Simulation summary

Task: estimate the DFT-r2SCAN result for LiHfSe₂ (space group #166).
Answer: energy of formation -1.45 eV per atom

Task: estimate the DFT-PBE result for K₂CoMn₂S₄ (space group #21).
Answer: computed band gap 0.00 eV

Q: What does r2SCAN+U give for K2CrF4 (space group I4/mmm)?
A: The energy of formation is -2.87 eV per atom.

Task: estimate the DFT-r2SCAN result for ZrPtSi (space group Pnma).
Answer: net moment 0.00 μB per atom

Task: estimate the DFT-HSE06 result for MgZnNBr (space group Pnma).
Answer: computed least direct gap 3.85 eV

Q: What does DFT-r2SCAN give for Mg₄CdPbBi₂ (space group #160)?
A: The volume is 27.8 Å³ per atom.

Q: What does DFT-r2SCAN give for Ni₃Hg₂S₂ (space group #166)?
A: The net moment is 0.00 μB per atom.

Q: What does r2SCAN+U give for CoPtO₃ (space group #65)?
A: The density is 9.11 g/cm³.

Task: estimate the DFT-PBE result for BaSr2ScSe4Cl (space group I4/mcm).
Answer: energy of formation -2.00 eV per atom

Q: What does PBEsol, fully quasi-harmonic give for Y₃Tc₅NiSi₆ (space group #22)?
A: The mean linear thermal expansion at 300 K in the full quasi-harmonic approximation by PBEsol is 7.0 10⁻⁶/K.

Q: What does DFT-r2SCAN give for NiAs-type MgS (space group P63/mmc)?
A: The volume is 18.4 Å³ per atom.
In the lab, MgS (Fm-3m) shows a volume of 17.61 Å³/atom (diffraction).

Q: What does r2SCAN+rVV10 give for MnNb₂S₄ (space group #9)?
A: The density is 4.97 g/cm³, the energy above competing phases is 17 meV/atom and the cohesive energy is 5.49 eV/atom.
Experiment gives Mn0.5NbS2 (alloy, hexagonal) a density of 4.71 g/cm³.

Q: What does rev-vdW-DF2 give for NCl₅ (space group #160)?
A: The volume is 24.1 Å³ per atom.

Q: What does r2SCAN+rVV10 give for YAg₂BiSe₄ (space group #166)?
A: The density is 7.16 g/cm³ and the cohesive energy is 3.87 eV/atom.

Task: estimate the DFT-HSE06 result for rutile PdF₂.
Answer: largest atomic moment 1.44 μB, magnetisation 0.00 T and lead of parallel spins over the best other order -75 meV per magnetic atom

Task: estimate the DFT-HSE06 result for Cs₂AuAlAs₂ (space group #84).
Answer: computed least direct gap 2.09 eV

Task: estimate the r2SCAN+rVV10 result for Hf6B3Te4 (space group R-3m).
Answer: net moment 0.00 μB per atom

Task: estimate the r2SCAN+U+rVV10 result for BeMnCl₄ (space group #63).
Answer: computed band gap 4.01 eV

Task: estimate the DFT-r2SCAN result for HfZrAs₄ (space group #11).
Answer: density 8.29 g/cm³, energy above competing phases -1 meV/atom, cohesive energy 4.82 eV/atom and states at Fermi level 0.11 per eV per atom

Task: estimate the DD-r2SCANH with spin-orbit coupling result for matlockite-type BiOI.
Answer: computed band gap 2.21 eV
In experiments on it, the band gap is 1.76 eV.

Q: What does DFT-r2SCAN give for RbMoF₄ (space group #127)?
A: The net moment is 0.00 μB per atom.

Task: estimate the DFT-PBE result for Fe₂(PO₄)F₃ (space group #5).
Answer: volume 21.4 Å³ per atom

Task: estimate the DFT-r2SCAN result for thortveitite (Sc₂Si₂O₇).
Answer: net moment 0.00 μB per atom

Q: What does DFT-r2SCAN give for tetragonal spinel CuFe₂O₄?
A: The density is 5.40 g/cm³, the energy above competing phases is 113 meV/atom, the cohesive energy is 4.82 eV/atom and the states at Fermi level is 0.18 per eV per atom.
Experiment gives CuFe2O4 (spinel) a density of 5.42 g/cm³ (293 K).

Task: estimate the DFT-r2SCAN result for Li₂V₂O₅ (space group #12) (remark: the magnetic order is undecided).
Answer: net moment 0.22 μB per atom

Task: estimate the DFT-r2SCAN result for Cs2Ni(PO4)(OH) (space group Cc).
Answer: volume 17.5 Å³ per atom

Q: What does DFT-r2SCAN give for LaCo3Ga2 (space group P6/mmm)?
A: The computed band gap is 0.00 eV.

Task: estimate the r2SCAN+D4 result for IrCuH₈ (space group #82).
Answer: energy of formation 0.07 eV per atom

Task: estimate the r2SCAN+rVV10 result for Rb₂KBiBr₆ (space group #87).
Answer: energy of formation -1.53 eV per atom

Task: estimate the PBEsol+U+V (U and V by linear response) result for γ-MnO(OH) (space group P21/c).
Answer: largest moment of an atom by PBEsol+U+V 3.38 μB

Task: estimate the DFT-PBE result for Cs3NaTe (space group Pm-3m).
Answer: net moment 0.00 μB per atom

Task: estimate the DFT-r2SCAN result for Pd3Ge (space group I4/mcm).
Answer: density 10.93 g/cm³, energy above competing phases 21 meV/atom, cohesive energy 4.46 eV/atom and states at Fermi level 0.15 per eV per atom